Q: What does DFT (PBEsol) give for the lithium carbide LiC (P63/mmc)?
A: The calculated band gap is 0.00 eV.

Task: estimate the WC result for the zinc oxide ZnO (F-43m) (-4.5% (110) biaxial strain, out-of-plane dimension fixed).
Answer: energy relative to the unstrained cell 53.40 meV/atom and mean in-plane stress, positive in tension -17.22 GPa

Task: estimate the HSE06 hybrid DFT result for the lithium calcium titanium hydride LiCaTiH6 (F-43m) (lattice parameters set to LiSrTiH6 values).
Answer: calculated band gap 0.00 eV

Task: estimate the DFT (PBEsol) result for the cesium potassium tin chloride CsKSn2Cl6 (P4/mmm) (lattice parameters set to CsRbSn2Cl6 values).
Answer: calculated smallest direct gap 0.550 eV

Q: What does r2SCAN+D4 give for AgTlSe2 (I-4m2)?
A: The density of states within about 0.2 eV of the Fermi level is 0.597 states/eV per atom and the mean Fermi velocity is 5.293 10⁵ m/s.

Q: What does DFT (PBE) give for In2PAs (Cm) (-2% uniaxial strain along [100])?
A: The longest distance from P to its first shell of neighbours is 2.612 Å and the mean transverse strain is 0.563 %.

Q: What does DFT (PBEsol) give for CuZrWO6 (P42nm)?
A: The largest spin moment on one atom is 0.595 μB.

When LuH2 (Fm-3m) is measured, the volume is 10.62 Å³/atom (diffraction).
Q: What does DFT (PBEsol) give for cubic LuH2?
A: The volume is 10.2 Å³/atom.

Q: What does DFT (PBE) give for hexagonal Li3P ((11-20) in-plane biaxial strain of +0.5%)?
A: The lowest optical phonon at the zone centre (negative if imaginary) is 125.7 cm⁻¹.

Q: What does r2SCAN meta-GGA give for Ga2BAs3 (P3m1) (1.5 GPa)?
A: The volume is 19.4 Å³/atom.

Task: estimate the GFN1-xTB (tight binding) result for AlB3N2P2 (P3m1) ((0001) in-plane biaxial strain of -2.4%).
Answer: volume 10.4 Å³/atom

Task: estimate the r2SCAN+rVV10 result for ZnSiN2 (P-6m2).
Answer: density of states at the Fermi level 0.251 states/eV per atom and mean Fermi velocity 5.416 10⁵ m/s

Q: What does SCAN give for the cadmium mercury zinc telluride CdHgZnTe3 (P3m1) (remark: doubtful: it includes the strain energy of another functional's geometry)?
A: The energy of formation is -0.37 eV/atom.

Task: estimate the r2SCAN+D3(BJ) result for Ta2WSi3 (Cmcm).
Answer: density of states within about 0.4 eV of the Fermi level 0.542 states/eV per atom

Q: What does DFT-LDA give for SnGeS2 (Cm)?
A: The bulk modulus is 55 GPa.

Q: What does SevenNet-l3i5 (machine-learned potential) give for MnFe3 intermetallic (P4/mmm) ((110) in-plane biaxial strain of -1%) (remark: doubtful: it relaxed to a cell whose proportions differ from the given one's by over 8%)?
A: The energy relative to the unstrained cell is 0.577 meV/atom and the mean in-plane stress, positive in tension is -0.828 GPa.

Experiment gives unstrained GaN (P63mc) a highest zone-centre phonon of 692 cm⁻¹ (300 K, inelastic x-ray scattering).
Q: What does Stillinger-Weber (force field) give for wurtzite GaN (P63mc) (-2% biaxial strain in the (0001) plane) (remark: without LO-TO splitting)?
A: The top optical phonon is 888 cm-1.

Task: estimate the DFT (PBEsol) result for IrCo intermetallic (R-3m) (remark: not the ground state).
Answer: density of states within about 0.2 eV of the Fermi level 1.313 states/eV per atom, mean Fermi velocity 4.145 10⁵ m/s, spin polarisation near the Fermi level -13.83 % and largest spin moment on one atom 1.573 μB

Q: What does DFT-LDA give for Y2GeSiO7 (Cm) (+3% uniaxial strain along [001]) (remark: doubtful)?
A: The hole mass (harmonic mean over directions) is 3.390 m_e.

Task: estimate the TPSS result for AgYNF (P3m1).
Answer: calculated band gap 0.00 eV

Task: estimate the SevenNet-l3i5 (machine-learned potential) result for MgIn3 (I4/mmm).
Answer: energy of formation -0.03 eV/atom

Task: estimate the DFT (PBE) result for δ′-NbN (P63/mmc) (+0.8% biaxial strain in the (0001) plane).
Answer: strain normal to the (0001) plane -0.397 %

Q: What does LAK give for NbSiC2 (P3m1)?
A: The density of states within about 0.2 eV of the Fermi level is 0.193 states/eV per atom.

Q: What does PET-OMAD-S (machine-learned potential) give for the indium aluminum antimonide In2AlSb3 (P3m1)?
A: The bulk modulus is 46 GPa.

Q: What does DFT (PBEsol) give for the indium gallium phosphide InGa2P3 (Imm2) (8 GPa)?
A: The lowest optical phonon at the zone centre (negative if imaginary) is 64.30 cm⁻¹, the mean electronic relative permittivity is 10.32 and the long-wavelength refractive index (mean over directions) is 3.212.

Q: What does r2SCAN meta-GGA give for the tungsten molybdenum nitride WMoN2 (Pmm2) ((001) in-plane biaxial strain of +3%)?
A: The density of states within about 0.2 eV of the Fermi level is 0.539 states/eV per atom and the mean Fermi velocity is 5.243 10⁵ m/s.

Task: estimate the r2SCAN meta-GGA result for the zirconium niobium carbide Zr3Nb3C4 (P3m1).
Answer: density of states within about 0.2 eV of the Fermi level 0.595 states/eV per atom

Q: What does DFT (PBE) give for the lanthanum yttrium aluminum oxide LaYAl2O6 (R32)?
A: The mean electron mass is 1.26 m_e.

Q: What does DFT (PBE) give for normal spinel CoGa2O4 ([110] axis strained uniaxially by -1%)?
A: The volume is 10.7 Å³/atom.

Q: What does SCAN give for CoNiB (Fmmm)?
A: The net moment is 0.49 μB/atom.

Task: estimate the r2SCAN meta-GGA result for MgP2Mo2O10 (P1).
Answer: net moment 0.27 μB/atom

Q: What does r2SCAN meta-GGA give for Y2ScAlN4 (R3m)?
A: The calculated band gap is 0.64 eV.